Simulation summary

PET-OMAD-S (machine-learned potential) run on chalcopyrite As2CdSi(110) surface, 8.5 Å thick layer finished: surface energy γ = 0.59 J/m^2
DFT-PBEsol run on Sb, (0001) surface slab, about 15 Å thick, with tin in place of the outermost antimony (remark: doubtful) finished: D(E) averaged from about 0.2 eV below to about 0.2 eV above E_F = 0.637 states/eV per atom
DFT-PBE run on In3Pd5 in No. 55, indium-site aluminum (next to 4 In and 8 Pd), dopant: Al, 16.7% finished: D(E) averaged from about 0.4 eV below to about 0.4 eV above E_F = 0.345 states/eV per atom
MACE-MPA-0 (machine-learned potential) run on face-centered cubic Ti, neutral hydrogen interstitial defect, 36-atom simulation cell, with respect to the elemental phases finished: E_form = -0.73 eV
DFT-PBEsol run on As2Ga2In3P3 in No. 44, neutral indium-site vacancy (site 2 of 3), 30-atom simulation cell, with respect to the elemental phases (remark: doubtful: it includes the strain energy of another functional's geometry) finished: E_form = 2.78 eV
r²SCAN+rVV10 run on Al2Ga4GeLi4Sn in No. 8 (remark: doubtful: it includes the strain energy of another functional's geometry) finished: formation enthalpy = -0.22 eV/atom
MACE-MPA-0 (machine-learned potential) run on Hf3Zr2TiN6 in C2/m, (100) surface, 4.7 Å film finished: surface energy γ = 2.56 J/m^2
DFT (r2SCAN) run on AlGaIn3P5(010) surface in No. 44, 6.0 Å thick layer finished: conduction band minimum below the vacuum level = 4.87 eV
DFT-PBE run on wurtzite AsGa(10-10) surface in No. 186, 13.8 Å thick layer finished: calculated minimum direct band gap = 0.933 eV [experiment: bulk AsGa (F-43m): band gap 1.4 eV (300 K)]
DFT-PBE run on Ruddlesden–Popper CdCl4Cs2(100) surface in No. 139, 5.4 Å thick layer finished: calculated bandgap energy = 3.52 eV [experiment: CdCl4Cs2 (Ruddlesden-Popper n=1, I4/mmm): optical gap 4.91 eV (nanostructure, 11 nm, diffuse reflectance UV-vis)]
DFT-PBEsol run on Pt2Ni, (0001) film, about 13 Å thick ({111} on the underlying cubic axes) finished: calculated bandgap energy = 0.00 eV
DFT-PBEsol run on CHfN2Zr2 in No. 164, carbon-site silicon, substituted fraction x = 1/4 finished: substitutional energy = 3.58 eV
DFT-PBEsol run on AsIn6P4Sb in No. 3, indium-site lead (next to 1 As, 2 P and 1 Sb), substituted fraction x = 1/12 finished: calculated E_LUMO − E_HOMO = 0.000 eV
r²SCAN+D3(BJ) run on PtS8SnZr2 in No. 12 finished: average spacing between adjacent layers = 5.815 angstrom
DFT-PBE run on defect chalcopyrite CdGa2Te4, neutral cadmium-site vacancy, 35-atom host supercell finished: calculated maximum bandgap in the neighbourhood of the Fermi energy = 0.993 eV, calculated E_LUMO − E_HOMO = 0.000 eV
DFT-PBEsol run on SiSn in Amm2, (010) surface, 8.4 Å film, hydrogen-capped finished: VBM depth below vacuum = 4.58 eV
DFT-PBE run on CoFe(010) surface in No. 65, 4.0 Å thick layer finished: surface energy γ = 2.19 J/m^2
DFT-PBEsol run on Ag3Au(0001) surface in No. 194, 9.4 Å thick layer (remark: doubtful) finished: D(E) averaged from about 0.2 eV below to about 0.2 eV above E_F = 0.218 states/eV per atom
HSE06@PBE run on ClK, neutral oxygen interstitial defect, 32-atom host supercell finished: calculated maximum bandgap in the neighbourhood of the Fermi energy = 5.274 eV, calculated E_LUMO − E_HOMO = 5.274 eV [experiment: undoped ClK (NaCl structure, Fm-3m): band gap 8.5 eV (approximate value)]
DFT (LDA) run on Li in Fm-3m finished: D(E) averaged from about 0.4 eV below to about 0.4 eV above E_F = 0.499 states/eV per atom, orientationally averaged unscreened plasma frequency = 6.773 eV, directionally averaged resistivity–mean free path product = 8.972 10⁻¹⁶ Ω m² [experiment: Li (Im-3m): plasma energy 6.4 eV (by fitting optical data)]
DFT-PBE run on LiNaS2(010) surface in No. 12, 9.2 Å thick layer finished: calculated minimum direct band gap = 1.602 eV
DFT (r2SCAN) run on NaCl-type AsSc finished: cell parameter a = 5.482 angstrom, crystal density = 4.833 g cm⁻³, average nearest-neighbor distance = 2.741 angstrom, average bond length from As to its 6 closest atoms = 2.741 angstrom [experiment: a = 5.49 Å (rock-salt)]
LDA+U run on anatase O2Ti(110) surface in No. 141, 5.3 Å thick layer finished: conduction band minimum below the vacuum level = 4.22 eV [experiment: O2Ti (anatase, I41/amd): electron affinity 4.1 eV (conduction band minimum relative to vacuum)]
DFT-PBE run on OSZn2(110) surface in No. 123, 7.1 Å thick layer finished: VBM depth below vacuum = 5.12 eV